formula; space group; case; functional; remark; result; measured
orthorhombic Cu₂S₂SeSn; Cmc2₁; -; PET-OMat-S (machine-learned potential); -; compression modulus 61 GPa; -
trigonal dimolybdenum carbide (Mo₂C); P-31m; -; TM; -; theoretical bandgap energy 0.0 eV; MoC0.5 (alloy, β, hexagonal, P63/mmc): band gap 0 eV (a metal, no gap)
VPtS3Te; P3m1; on the lattice of SnPtS3Te; HSE; -; magnetic moment per atom 0.2 Bohr magnetons per atom; -
LiTaO3; P-1; -; r²SCAN; -; formation energy per atom -2.9 eV atom⁻¹; LiTaO3 (rhombohedral, R3c): formation enthalpy -1416 kJ/mol (powder, 298 K, oxide melt solution calorimetry with thermochemical cycle)
tetragonal CoIn₂Sc₃; P4/mmm; (110) in-plane biaxial strain of +2.4%, no out-of-plane cell relaxation; HSE; doubtful; strain-induced change in total energy 12.77 meV/atom; -
tetragonal Ga₂MgN₄Pb; I-42m; -; GGA-PBEsol; -; elastic-constant Debye temperature T_D 451.3 K; -
cubic LiSnZn; F-43m; -; GGA-PBEsol; -; compression modulus 43 GPa; -
rhombohedral In₄S₃SeTe₂; R3m; -; r2SCAN+rVV10; -; formation energy per atom -0.6 eV atom⁻¹; -